Simulation summary

r2SCAN meta-GGA gives Cl$_{5}$CuK$_{4}$ in #12 an enthalpy of formation of -1.88 eV per atom.
r2SCAN meta-GGA predicts that H$_\text{i}$ in CFe$_{2}$ScSi in #63 has a binding energy for single-H insertion of -0.54 eV, a relaxation volume of one H interstitial of 1.5 Å^3 and a net cell magnetic moment change ΔM for one added H atom of 0.33 μB.
r2SCAN meta-GGA predicts that the (10-14) surface of Hf3N2 in R3m has a surface energy per unit area of 1.84 J/m².
r2SCAN meta-GGA predicts that scandium borate in #15 has a mean atomic volume of 9.5 Å3/atom. In experiments on ScBO3 (R-3c), the volume is 9.93 Å³/atom (diffraction).